DFT results

| Crystal | Space group | Case | Method | Result | measured |
|---|---|---|---|---|---|
| TiS | P63/mmc | Se substituting for S, 4.17% Se | r2SCAN meta-GGA | lattice parameter a 3.275 Å; c lattice constant 6.428 Å; average distance from the impurity site to the 6 nearest atoms 2.550 Å; change in cell volume per atom 0.674 % | - |
| SnGe2Se2Te | P3m1 | - | r2SCAN meta-GGA | lattice parameter a 4.106 Å; c lattice constant 21.89 Å | - |
| Cs3NbO8 | I-42m, No. 121 | - | r2SCAN meta-GGA | lattice parameter a 7.438 Å; c lattice constant 8.280 Å | a = 7.395 Å (powder X-ray diffraction) |
| ordered Cd0.5Hg0.5Te | P3m1, No. 156 | Tl atom occupying a Hg lattice site, 1 out of 9 | r2SCAN meta-GGA | lattice parameter a 4.662 Å; c lattice constant 7.626 Å; average distance from the impurity site to the 4 nearest atoms 3.020 Å; change in cell volume per atom 1.372 % | - |
| Y3Sc3RuBi2 | P31m, No. 157 | - | r2SCAN meta-GGA | lattice parameter a 7.971 Å; c lattice constant 4.198 Å | - |
| ordered LaAs0.5Sb0.5 | P4/mmm, No. 123 | - | r2SCAN meta-GGA | lattice parameter a 4.519 Å; c lattice constant 6.396 Å; density 6.031 g cm⁻³; mean nearest-neighbour distance 3.196 Å; smallest interatomic separation 3.196 Å | - |
| SrCu2O3 | Pmmn, No. 59 | - | DFT (PBEsol) | lattice parameter a 3.911 Å; unit-cell parameter b 11.43 Å; c lattice constant 3.492 Å | - |
| famatinite (Cu3SbS4) | - | vanadium atom occupying a Sb lattice site, 1 out of 4 | r2SCAN meta-GGA | lattice parameter a 5.339 Å; c lattice constant 10.61 Å; average distance from the impurity site to the 4 nearest atoms 2.209 Å; change in cell volume per atom -2.347 % | - |
| MgCd3S3Te | Cm, No. 8 | Bi atom occupying a Te lattice site (next to 3 Cd and 1 Mg), 1 out of 4 | r2SCAN meta-GGA | lattice parameter a 28.12 Å; unit-cell parameter b 4.173 Å; c lattice constant 7.390 Å; average distance from the impurity site to the 4 nearest atoms 2.815 Å; change in cell volume per atom 0.018 % | - |
| L12 VPd3 | - | Nb atom occupying a vanadium lattice site, 1 out of 8 | DFT (PBEsol) | lattice parameter a 3.850 Å; average distance from the impurity site to the 12 nearest atoms 2.731 Å; change in cell volume per atom 0.940 % | - |
| Sr2MgAg | P4/mmm, No. 123 | - | r2SCAN meta-GGA | lattice parameter a 3.978 Å; c lattice constant 8.351 Å | - |
| Co2Ag3Cu3 | C2/m, No. 12 | - | DFT (PBEsol) | lattice parameter a 4.620 Å; unit-cell parameter b 2.662 Å; c lattice constant 17.35 Å; density 9.880 g cm⁻³; mean nearest-neighbour distance 2.598 Å; Co–neighbour distance averaged over the 12 closest atoms 2.633 Å | - |
| CdAt2 | Fdd2, No. 43 | - | DFT (PBEsol) | lattice parameter a 9.086 Å; unit-cell parameter b 9.102 Å; c lattice constant 12.46 Å; density 6.861 g cm⁻³; mean nearest-neighbour distance 2.879 Å; At–neighbour distance averaged over the 2 closest atoms 2.880 Å | - |
| Zn2IrPd5 | Cmmm, No. 65 | - | r2SCAN meta-GGA | lattice parameter a 7.809 Å; unit-cell parameter b 7.727 Å; c lattice constant 3.837 Å; density 12.27 g cm⁻³; mean nearest-neighbour distance 2.709 Å; Ir–neighbour distance averaged over the 12 closest atoms 2.728 Å | - |
| Sr3HfGe2O9 | P-3m1, No. 164 | Ga atom occupying a Ge lattice site, 1 out of 6 | r2SCAN meta-GGA | lattice parameter a 5.532 Å; c lattice constant 6.804 Å; average distance from the impurity site to the 6 nearest atoms 1.975 Å; change in cell volume per atom 1.033 % | - |
| NbPt5Pd2 | I4/mmm | - | r2SCAN meta-GGA | lattice parameter a 3.970 Å; c lattice constant 15.64 Å | - |